Formula  Symmetry  System  Functional  Remark  Volume per atom [Å³/atom]  experiment
Zr₂CN  P6₃/mmc  -  r2SCAN  -  12.9  -
W₅Ru₃  Cmmm  -  SCAN+rVV10  -  14.9  -
magnesium metavanadate (MgV₂O₆)  C2/m  -  PET-OMat-S (machine-learned potential)  -  13.8  volume = 11.28 Å³/atom (diffraction)
GaAl2P3  I-4m2  -  GFN1-xTB (tight binding)  -  21.8  -
Na₂MgSiS₄  I-42m  -  r2SCAN+D4  -  19.7  -
SrCaZnBi₂  Cmc2₁  -  r2SCAN  -  31.4  -
HfTeSe2S2  P-1  -  r2SCAN+D3(BJ)  -  25.2  -
L12 MnPt3  Pm-3m  +2% biaxial strain in the (111) plane  AM05  -  14.8  unstrained MnPt3 (Pm-3m): volume = 14.83 Å³/atom (diffraction)
MnZnCl₂  C2/m  -  WC  -  20.5  -
Ag₂CuAsTe₄  I-4  -  MACE-MPA-0 (machine-learned potential)  -  30.7  -
LaYIn₂O₆  Pmn2₁  -  r2SCAN  -  13.5  -
iron palladium (FePd)  I4₁/amd  -0.5% equibiaxial strain in (001)  PBEsol  -  13.2  -
Na2ZnSiS2Se2  Fmm2  +2.4% biaxial strain in the (010) plane  SCAN+rVV10  -  24.6  -
SnSi₃  Cm  +3% equibiaxial strain in (001)  SevenNet-0 (machine-learned potential)  -  24.2  -
La₂Ag₃AuSi₄  C222  at p = 1.5 GPa  r2SCAN  -  19.4  -
SnHgS2  P3m1  -  r2SCAN  doubtful: it relaxed to a cell whose proportions differ from the given one's by over 8%  28.1  -
CsCl-type LaZn  Pm-3m  -  PBEsol  -  25.1  volume = 26.37 Å³/atom (diffraction)
NaCaCdSb  F-43m  -  r2SCAN  -  27.3  -
NaSnH  P2₁/m  -  PBEsol  -  20.9  -
GaAl₃Sb₄  Pmm2  -  r2SCAN+SOC  -  29.3  -
K₂LiScI₂Br₄  I4/m  +1.5% equibiaxial strain in (110)  r2SCAN+rVV10  -  31.7  -
Mg2TiO4  Pbam  -  r2SCAN  -  10.2  -
TiPtSi  F-43m  +0.5% equibiaxial strain in (001)  PBEsol  -  16.7  -
Ga₂AlN₃  I-4m2  -2.25% equibiaxial strain in (110)  mBEEF  -  10.7  -
YScO₂H₂  P-4m2  -  r2SCAN  -  11.0  -
Ta₂WRu  Fm-3m  -  OFR2  -  16.1  -
In₃Ga₂P₃As₂  R3m  -  MACE-MPA-0 (machine-learned potential)  -  25.5  -
MoGaSb  I4mm  -  PBEsol  -  16.9  -
TaWCSe₂  P3m1  -  LDA  -  15.9  -
Ag₂HgSnSe₃S  Cm  -  PBEsol  -  26.4  -
TiIr₂Al  I4/mmm  -  HSEsol+SOC  -  13.8  -
BaPH  R3m  -  r2SCAN-L  -  24.4  -